Simulation summary

Task: estimate the HSE06 hybrid DFT result for ScRhPtSn (space group I-4m2).
Answer: lowest zone-center optical phonon frequency (negative if imaginary) 91.75 cm^-1

In the lab, Pd (Fm-3m) shows a plasma energy of 5.46 eV (Drude fit by eye to infrared optical constants) and a plasma energy of 5.67 eV (from infrared Drude fit, optical).
Task: estimate the r2SCAN+rVV10 result for Pd (space group R-3m).
Answer: average DOS within approximately ±0.2 eV of the Fermi level 2.153 states/eV per atom, average Fermi velocity 2.412 10⁵ m/s, orientationally averaged unscreened plasma frequency 6.171 eV, basal-plane Drude plasma energy ħω_p 6.715 eV, Drude plasma frequency for light polarized along c 4.905 eV and ⟨ρλ⟩ (orientational average) 4.754 10⁻¹⁶ Ω m²

Task: estimate the HSE06 hybrid DFT result for CdHg2Zn2O5 (space group R3m, rhombohedral).
Answer: E_f -0.80 eV atom⁻¹

Q: What does DFT (PBEsol) give for Zn3In2Te2 (space group R-3m, rhombohedral)?
A: The mean atomic volume is 21.8 A^3/atom.

Q: What does PBEsol+SOC give for SnTaAsO6 (space group P312)?
A: The calculated direct band gap is 1.824 eV.

Q: What does DFT (PBEsol) give for CaZrB4 (space group P6/mmm, hexagonal)?
A: The E_f is -0.63 eV atom⁻¹.

Q: What does SevenNet-l3i5 (machine-learned potential) give for Sb3GaS3Se3 (space group R3) (remark: doubtful: it relaxed to a cell whose proportions differ from the given one's by over 8%)?
A: The mean atomic volume is 29.2 A^3/atom.

Q: What does r2SCAN meta-GGA give for MgCdS2 (space group Pc)?
A: The mean atomic volume is 23.0 A^3/atom.